DFT results

Q: What does HSE06 hybrid DFT give for triclinic Zn15Hf16RuO48 (#1)?
A: The volume per atom is 11.7 Å³ per atom.

Q: What does r²SCANh give for triclinic Ba7NiNb16O48 (#1)?
A: The volume per atom is 13.8 Å³ per atom.

Q: What does r²SCAN+rVV10 give for trigonal Cd2Ni(BF4)2F6 (#147)?
A: The volume per atom is 11.9 Å³ per atom.

Task: estimate the HSE06 hybrid DFT result for orthorhombic ZnInAlO4 (#63).
Answer: volume per atom 11.5 Å³ per atom

Task: estimate the r²SCAN+rVV10 result for monoclinic K2HgCdF6 (#14).
Answer: volume per atom 16.4 Å³ per atom

Task: estimate the r²SCAN+U result for W2Sb4O13 (P1).
Answer: volume per atom 13.4 Å³ per atom

Q: What does r2SCAN meta-GGA give for Li2Pt3P (P4332)?
A: The volume per atom is 15.0 Å³ per atom.

Q: What does DFT (PBEsol) give for monoclinic K2Y2PtTiO8 (#4)?
A: The volume per atom is 13.6 Å³ per atom.

Q: What does r2SCAN meta-GGA give for orthorhombic TiP2 (titanium diphosphide) (#62)?
A: The volume per atom is 14.2 Å³ per atom.

Experimentally, PbS (Fm-3m) has a volume of 26.15 Å³/atom (diffraction).
Q: What does rev-vdW-DF2 give for rhombohedral PbS (lead(II) sulfide) (#166)?
A: The volume per atom is 26.8 Å³ per atom.

Q: What does DFT (PBEsol) give for monoclinic Y10Ga2TeS7 (#6)?
A: The volume per atom is 22.1 Å³ per atom.

Task: estimate the r²SCAN+rVV10 result for rhombohedral K2Na6ThTe6 (#148).
Answer: volume per atom 33.8 Å³ per atom

Q: What does r2SCAN meta-GGA give for orthorhombic NaLa10Ru6Rh4Si8O (#38) (NM calculation)?
A: The volume per atom is 22.2 Å³ per atom.

Task: estimate the r2SCAN meta-GGA result for ThFe2B2 (Fddd).
Answer: volume per atom 12.7 Å³ per atom

Q: What does r²SCAN+rVV10 give for Nb2PS2 (P63/mmc)?
A: The volume per atom is 17.7 Å³ per atom.

Task: estimate the r2SCAN meta-GGA result for rhombohedral Mo8B16H (#160) (NM calculation).
Answer: volume per atom 8.8 Å³ per atom

Q: What does r2SCAN meta-GGA give for orthorhombic Li2SrS2 (#62)?
A: The volume per atom is 19.2 Å³ per atom.

Q: What does DFT (PBEsol) give for monoclinic Cs2Ga2Te5 (#15)?
A: The volume per atom is 39.6 Å³ per atom.

Q: What does HSE06 hybrid DFT give for tetragonal CuPS3 (#136)?
A: The volume per atom is 22.0 Å³ per atom.

Measurements on B2O3 (P3121) find a volume of 9.05 Å³/atom (diffraction).
Task: estimate the r2SCAN meta-GGA result for B2O3 (Cmcm).
Answer: volume per atom 10.0 Å³ per atom

Q: What does r²SCAN+rVV10 give for LiAl3P2Te2 (P-4m2)?
A: The volume per atom is 24.4 Å³ per atom.

Task: estimate the r2SCAN meta-GGA result for rhombohedral NpZrC2 (#166) (NM calculation).
Answer: volume per atom 13.7 Å³ per atom

Q: What does r2SCAN meta-GGA give for Pr2TiN3 (C2/c)?
A: The volume per atom is 15.6 Å³ per atom.

Experimentally, Na3As (P63/mmc) has a volume of 25.17 Å³/atom (diffraction).
Task: estimate the r²SCAN+rVV10 result for hexagonal Na3As (sodium arsenide) (#185).
Answer: volume per atom 24.4 Å³ per atom